DFT results

PBEsol+D3(BJ) predicts that a 2D sheet of ordered AlTe0.25Se0.25S0.5 (remark: doubtful: it includes the strain energy of another functional's geometry) has a formation energy from the elements of -0.55 eV per atom.
PBE+D3(BJ) predicts that a sheet of α-SnO (space group P4/nmm) (2 layers) has a cleavage energy of 0.58 J/m2.
DFT (LDA) gives a neutral vacant Mo site in rhombohedral molybdenum diselenide (supercell of 36 atoms, under selenium-rich conditions) (remark: doubtful: it includes the strain energy of another functional's geometry) an energy of formation of 3.92 eV.
PBE+D3(BJ) predicts that a neutral vacant Te site in ordered MoSe1.5Te0.5 (space group P-3m1, #164) (36 atoms/cell) has a calculated widest band gap in the vicinity of the Fermi level of 0.228 eV and a calculated highest occupied to lowest unoccupied eigenvalue gap of 0.119 eV. In experiments on MoSe1.5Te0.5 (alloy, P63/mmc), the optical gap is 1.42 eV (1 layer, photoluminescence peak).
PBE+D3(BJ) gives a sheet of TaSnSe4 (space group P2/m) (2 layers) an electron work function of 5.33 eV.
PBE+D3(BJ) gives ZrCl4 (space group P2/c) a mean atomic volume of 27.2 Å³ per atom. When it is measured, the volume is 27.82 Å³/atom (diffraction).
DFT-PBEsol predicts that Al3Ni (space group Pm-3m, #221) (remark: doubtful) has a mean density of states in a window of roughly ±0.4 eV centred on EF of 0.472 states/eV per atom.
DFT (LDA) gives Li2MnCl4 (space group Fmmm) a maximum atom-resolved spin moment of 4.213 μB.
DFT (LDA) gives a 2D sheet of ordered GeS0.25Se0.25Te0.5 (space group Pm, #6) (1L) a calculated energy gap of 0.56 eV.
DFT-PBEsol gives Au substituting for Pt (next to 2 Ag, 4 Al, 4 Cu and 2 Pt) in Pt5AgCu3Al3 (space group P2/m) (20% Au) a mean density of states in a window of roughly ±0.4 eV centred on EF of 0.281 states/eV per atom.
SevenNet-l3i5 (machine-learned potential) predicts that La3AlGa2O9 (space group P-3m1) has a mean atomic volume of 11.7 Å³ per atom.
DFT (LDA) gives the (001) surface of α-cristobalite SiO2 (space group P41212) (8.9 Å film) an ionization potential of 8.38 eV. Experiment gives SiO2 (amorphous) an ionisation energy of 9.4 eV.
DFT-PBEsol gives zinc silicon nitride (ZnSiN2) (space group P3m1, #156) an a-axis length of 3.047 angstrom and a c-axis lattice parameter of 5.205 angstrom.
MACE-MPA-0 (machine-learned potential) predicts that BaO9Sr2Ti3 (space group P-3m1, #164) has a Voigt–Reuss–Hill shear modulus of 106.6 GPa, a Young's modulus E in the Hill approximation of 265.5 GPa, an elastic constant C11 of 321.6 GPa, an elastic constant C12 of 103.8 GPa, an elastic constant C13 of 97.33 GPa and an elastic constant C33 of 324.1 GPa.
DFT-PBE predicts that a Mn substitutional on Sb (site 2 of 2) in hexagonal GST-147 (space group P-3m1, #164) (1/12 substitution) (remark: doubtful: the moment doesn't fit the electron count, so bands are partly filled on this k-mesh) has a cell spin magnetic moment of 4.157 μB and a maximum atom-resolved spin moment of 4.300 μB.
rev-vdW-DF2 gives a 2D sheet of tungsten dichloride dioxide (WO2Cl2) (space group Pmc2_1, #26) (thickness of 2 layers) a cleavage energy of 0.08 J/m2.
DFT-PBEsol gives a (100) slab of CuPSiZr (space group P4/nmm, #129) (t_film = 5.3 Å) an electron work function of 4.69 eV.
MACE-MPA-0 (machine-learned potential) predicts that a Sn substitutional on In in indium monosulfide (InS) (space group Pnnm, #58) (1/16 substitution) has a substitution energy E_sub of 0.31 eV.
DFT (LDA) gives CdGaInS4 (space group Ama2, #40) an effective mass of electrons of 0.19 m0.
DFT-r2SCAN gives a (10-10) slab of hexagonal indium nitride (t_film = 9.2 Å) an electron affinity of 4.74 eV. When InN (P63mc) is measured, the electron affinity is 5.8 eV (approximate).
DFT (LDA) predicts that a (001) slab of orthorhombic platinum silicide (space group Pnma, #62) (t_film = 14.8 Å) has a calculated energy gap of 0.00 eV. As measured, bulk PtSi (B31, Pnma) has a band gap of 0 eV (a metal, no gap).
PW91 predicts that the (11-20) surface of Cd3SeTe2 (space group P3m1) (6.7 Å film) (remark: doubtful: it includes the strain energy of another functional's geometry) has an E_surf of 0.21 J/m2.
GLLB-SC gives a (100) slab of ordered Hf0.5Ti0.5O2 (space group P2_1, #4) (t_film = 4.9 Å) a calculated energy gap of 4.86 eV. Experiment gives Hf0.5Ti0.5O2 (orthorhombic, Pbcn) an optical gap of 3.42 eV (nanostructure, nanocrystalline sputtered film, allowed indirect transition, optical transmission).
DFT-PBE gives a (11-20) slab of CoFe2Mn (space group P3m1, #156) (t_film = 7.3 Å) (remark: doubtful: it includes the strain energy of another functional's geometry) an E_surf of 3.94 J/m2.
vdW-DF-cx predicts that a Zn substitutional on Ga in fluorite-type Ga2Pt (1/16 substitution) has a mean density of states in a window of roughly ±0.4 eV centred on EF of 0.418 states/eV per atom.
DFT-PBEsol predicts that a (11-20) slab of ordered InP0.5Sb0.5 (space group R-3m, #166) (t_film = 5.9 Å) has a calculated energy gap of 0.00 eV.
DFT-PBEsol predicts that a (110) slab of B2C3Th3 (space group P2/m, #10) (t_film = 13.0 Å) has a calculated energy gap of 0.00 eV.
DFT-HSE06 gives the (10-10) surface of Sc2InN3 (space group P-3m1) (11.1 Å film) a calculated minimum direct band gap of 0.919 eV.
DFT-PBE gives a (010) slab of CoCuGeSi (space group Pmn2_1, #31) (t_film = 11.3 Å) an electron work function of 4.73 eV.
DFT-r2SCAN predicts that a (100) slab of O4VW (space group Cmmm, #65) (t_film = 9.9 Å) (remark: not the ground state; doubtful) has an electron work function of 4.62 eV.
DFT (LDA) predicts that Co5Fe (space group P-6m2, #187) has a mean density of states in a window of roughly ±0.4 eV centred on EF of 1.339 states/eV per atom, a DOS spin polarization near EF of -8.58 % and a maximum atom-resolved spin moment of 1.628 μB.
DFT-PBE predicts that a neutral vacant Al site in AlCu (space group R-3m, #166) (32 atoms/cell) has an average nearest-neighbor outward relaxation at the defect site of -0.020 angstrom and a greatest distance moved by any host atom of 0.061 angstrom.